Computed values

GaP [R-3m], +1% biaxial strain in the (11-20) plane
functional: DFT (PBEsol)
remark: without LO-TO splitting
highest phonon wavenumber at q = 0 (without LO–TO splitting): 448 cm-1
measured: unstrained GaP (zincblende, F-43m): highest zone-centre phonon = 365 cm⁻¹ (quoted experimental phonon frequency)

magnesium titanate (MgTiO3) [C2/m], ε_biax = +1.5% in the (001) plane
functional: MACE-MPA-0+D3(BJ) (machine-learned potential)
remark: without LO-TO splitting
highest phonon wavenumber at q = 0 (without LO–TO splitting): 828 cm-1
measured: unstrained MgTiO3 (R-3): highest zone-centre phonon = 714 cm⁻¹ (powder, 293 K, Raman spectroscopy)

Li3Au [Fm-3m]
functional: MACE-MPA-0 (machine-learned potential)
remark: without LO-TO splitting
highest phonon wavenumber at q = 0 (without LO–TO splitting): 349 cm-1

RhPb [P63/mmc]
functional: DFT (PBE)
remark: without LO-TO splitting
highest phonon wavenumber at q = 0 (without LO–TO splitting): 169 cm-1

Sr2TiSnO6 [I4/m], under uniaxial strain of +1.6% in the [100] direction
functional: DFT (PBEsol)
remark: without LO-TO splitting
highest phonon wavenumber at q = 0 (without LO–TO splitting): 780 cm-1

ordered Hf0.5Ti0.5Se2 [P21/m]
functional: PBEsol+U+D3(BJ)-ATM
remark: without LO-TO splitting
highest phonon wavenumber at q = 0 (without LO–TO splitting): 286 cm-1

Si3Se2O4 [C2]
functional: MACE-MPA-0 (machine-learned potential)
remark: without LO-TO splitting
highest phonon wavenumber at q = 0 (without LO–TO splitting): 1067 cm-1

tetragonal SiS2 [I-42d], +1.5% biaxial strain in the (001) plane
functional: DFT (PBEsol)
remark: without LO-TO splitting
highest phonon wavenumber at q = 0 (without LO–TO splitting): 542 cm-1
measured: unstrained SiS2 (bulk chain structure of edge-sharing tetrahedra, Ibam): highest zone-centre phonon = 630 cm⁻¹ (Raman)